We ran LDA (VWN) on TaMoS$_{3}$Se in P3m1, No. 156 (remark: doubtful) and found that its density of states within about 0.4 eV of the Fermi level is 0.350 states/eV per atom.

We ran r²SCAN on Hf2Ti3CN4 in R3m and found that its density of states within about 0.4 eV of the Fermi level is 0.344 states/eV per atom.

We ran MACE-MPA-0 (machine-learned potential) on BaNaCuO$_{2}$ in C2/c, No. 15 and found that its elastic Debye temperature is 229.1 K.

When a neutral O vacancy in CuBiOTe in P4/nmm (32-atom cell) is calculated with PW91, the density of states within about 0.4 eV of the Fermi level is 0.147 states/eV per atom.

When a neutral Se-on-S antisite in HgZnSSe in R3m (28-atom cell, from the pure elements) is calculated with LDA (remark: doubtful: it includes the strain energy of another functional's geometry), the formation energy is 0.16 eV.

We ran optB88-vdW on a sheet of SnHfO3 and found that its electron affinity is 1.91 eV.

When Mg$_{6}$AsP$_{2}$Br$_{3}$ in R32, No. 155 is calculated with HSE06@PBE, the calculated band gap is 1.51 eV.

We ran PBEsol on Rh and found that its volume is 13.5 Å³/atom. Measurements on Rh (Fm-3m) find a volume of 13.75 Å³/atom (diffraction).

When CaSnTe$_{2}$ in P4/mmm, No. 123 is calculated with LDA (remark: doubtful), the energy of mixing from SnTe and CaTe in the Fm-3m structure is 21.55 meV/atom.

When CoNiGeSi in P21/m is calculated with PBEsol, the formation energy is -0.48 eV/atom.

When neutral Ga$_{\mathrm{Cu}}$ in LaCuGa$_{3}$ in I4mm, No. 107 (25-atom cell, chemical potentials of the pure elements) is calculated with r2SCAN+SOC (remark: doubtful: it includes the strain energy of another functional's geometry), the formation energy is -0.01 eV.

We ran HSE06@PBE on the (11$\bar{2}$0) face of MgCdTe$_{2}$ in P3m1, No. 156 (4.6 Å thick layer) and found that its calculated band gap is 3.33 eV.

We ran PET-MAD-S 1.6 (machine-learned potential) on neutral Te$_{\mathrm{Pb}}$ (site 2 of 4) in Pb$_{4}$CdSTe$_{4}$ in Cm, No. 8 (30-atom cell, chemical potentials of the pure elements) and found that its formation energy is 2.10 eV.

When the (11-20) surface plane of trigonal Pb3SSeTe in No. 156 (8.9 Å slab) is calculated with r²SCAN, the ionization potential is 4.97 eV.

We ran r²SCAN on HfTiS$_{4}$ in Pc, No. 7 and found that its electron effective mass is 0.95 m_e.

We ran PBEsol on C$_{\mathrm{N}}$ (site 4 of 4) in α-Ge$_{3}$N$_{4}$ (on 1 of 16 sublattice sites) and found that its lattice constant a is 8.295 Å, its lattice constant c is 5.979 Å, its mean distance from the doped site to its 3 nearest neighbours is 1.911 Å and its change in volume per atom is 0.719 %.

We ran PBE+D3(BJ) on the (11$\bar{2}$0) face of Cu$_{2}$AlGaO$_{4}$ in P$\bar{3}$m1, No. 164 (4.4 Å thick layer) and found that its ionization potential is 4.84 eV.

We ran SCAN on Mg$_{6}$Sb$_{3}$As in R$\bar{3}$m, No. 166 and found that its formation energy is -0.36 eV/atom.

We ran PET-OMAD-S (machine-learned potential) on PtPdSi in I$\bar{4}$m2, No. 119 (remark: doubtful) and found that its volume is 15.1 Å³/atom.

We ran PBE on the (11-20) surface of InAl2NP2 in P3m1 (3.7 Å film) and found that its ionization potential is 5.74 eV.

When the (001) face of AlTaO$_{4}$ in C2/m, No. 12 (6.1 Å thick layer) is calculated with r2SCAN+D3(BJ)-ATM, the calculated band gap is 4.88 eV.

We ran r²SCAN on MgCuF$_{3}$ in Pm$\bar{3}$m, No. 221 and found that its volume is 11.3 Å³/atom.

When TaNb$_{2}$W$_{3}$C$_{5}$ in Cm, No. 8 is calculated with PET-OMAD-S (machine-learned potential), the volume is 11.2 Å³/atom.

We ran HSE06@PBE on a sheet of Sb2S3 in R-3m (2 layers) and found that its ionization potential is 5.79 eV.

We ran HSE03 on neutral V$_{\mathrm{Te}}$ (site 5 of 6) in a sheet of Bi$_{3}$SbTe$_{6}$ (20-atom supercell) (remark: doubtful) and found that its ionization potential is 4.83 eV.

When InGa$_{5}$As$_{6}$ in P3m1, No. 156 is calculated with HSE06, the calculated band gap is 0.90 eV.

When Li$_{2}$CS$_{3}$ in C2/c, No. 15 is calculated with MACE-MPA-0 (machine-learned potential) (remark: doubtful: it relaxed to a cell whose proportions differ from the given one's by over 8%), the volume is 20.4 Å³/atom.

When Al$_{2}$GaP$_{3}$O$_{12}$ in C2, No. 5 is calculated with PBE, the energy of mixing from GaPO4 and AlPO4 in the P3121 structure is 0.427 meV/atom.

When the (10$\bar{1}$0) face of Al$_{2}$Cu in P$\bar{3}$m1, No. 164 (5.0 Å thick layer) is calculated with PBE, the work function is 4.31 eV.

When Pt$_{8}$Si$_{3}$Ge in I4/mmm, No. 139 is calculated with PBEsol, the volume is 15.6 Å³/atom.

When neutral V$_{\mathrm{Ge}}$ in B20 RuGe in P2$_{1}$3, No. 198 (Ge-rich limit, 32-atom supercell) is calculated with AM05 (remark: doubtful: it includes the strain energy of another functional's geometry), the formation energy is 3.19 eV.

We ran PBE on N$_{\mathrm{C}}$ (next to 3 Si and 1 Sn) in GeSi$_{3}$C$_{3}$Sn in P3m1, No. 156 (on 1 of 12 sublattice sites) and found that its lattice constant a is 3.383 Å, its lattice constant c is 11.54 Å, its mean distance from the doped site to its 4 nearest neighbours is 2.103 Å and its change in volume per atom is 0.250 %.